First-principles data

In the lab, Pd3Ti2 (Cmcm) shows a volume of 15.33 Å³/atom (diffraction). Pd₃Ti₂ [Cmcm] was studied in SevenNet-l3i5 (machine-learned potential), where its volume equals 15.8 Å³/atom.
Within DFT (LDA), Bi₃SbSe₃Te₃ [Pm] is found to have a volume of 29.7 Å³/atom.
Within SevenNet-0+D3(BJ) (machine-learned potential), BiCu₂SbS₄ [P2₁/m] is found to have a volume of 20.5 Å³/atom.
As measured, PtCr3 (Pm-3n) has a volume of 13.03 Å³/atom (diffraction). A15 PtCr₃ [Pm-3n] (started as P42/mmc) was studied in DFT-PBEsol, where its volume equals 12.3 Å³/atom.
Within DFT-PBE, TaVS5 [I4mm] (at 2 GPa) is found to have a volume of 30.6 Å³/atom.
Measurements on MnSe (P63mc) find a volume of 24.70 Å³/atom (diffraction). NiAs-type MnSe was studied in PET-OMat-S (machine-learned potential), where its volume equals 19.1 Å³/atom.
As measured, Pb3Na (Pm-3m) has a volume of 29.13 Å³/atom (diffraction). Within PET-MAD-S 1.6 (machine-learned potential), Cu3Au-type Pb₃Na is found to have a volume of 29.4 Å³/atom.
Within SevenNet-l3i5 (machine-learned potential), YScTa2O8 [P2] is found to have a volume of 12.6 Å³/atom.
InBN₂ [P-4m2] (+1.5% uniaxial strain along [110]) was studied in DFT-PBE, where its volume equals 10.2 Å³/atom.
Within PET-OMat-S (machine-learned potential), Al₈Fe₄Y [I4/mmm] (-0.8% biaxial strain in the (001) plane) is found to have a volume of 14.4 Å³/atom.
Cu₂Sr₂SiGe [Pmm2] (+1% biaxial strain in the (001) plane) was studied in PET-MAD-S 1.6 (machine-learned potential), where its volume equals 23.3 Å³/atom.
Experiment gives Ni2B (I4/mcm) a volume of 8.82 Å³/atom (diffraction). Within DFT-PBE, Ni₂B [I4/mcm] is found to have a volume of 8.8 Å³/atom.
As measured, GaAs (F-43m) has a volume of 22.59 Å³/atom (diffraction). Within DFT-r2SCAN, 2H-GaAs is found to have a volume of 22.9 Å³/atom.
Experiment gives CuS (P63/mmc) a volume of 17.01 Å³/atom (diffraction). Within DFT-PBEsol, CuS [P6₃mc] is found to have a volume of 17.0 Å³/atom.
Within PET-OMAD-S (machine-learned potential), Al₃YO₆ [C2/m] (-1.2% biaxial strain in the (001) plane) is found to have a volume of 11.2 Å³/atom.
Within PET-OMat-S (machine-learned potential), Li4Fe3CoO8 [R-3m] (+1% uniaxial strain along [0001]) is found to have a volume of 9.2 Å³/atom.